crystal & symmetry & method & ΔE$_{f}$ [eV per atom] & experimental value \\
\hline
CuGe$_{2}$LaRh & I$\bar{4}$m2 & r²SCAN & -0.71 & - \\
Pt$_{2}$Si & Fm$\bar{3}$m & DFT-LDA & -0.73 & Pt2Si (I4/mmm): formation enthalpy -190 kJ/mol (298.15 K, calorimetry) \\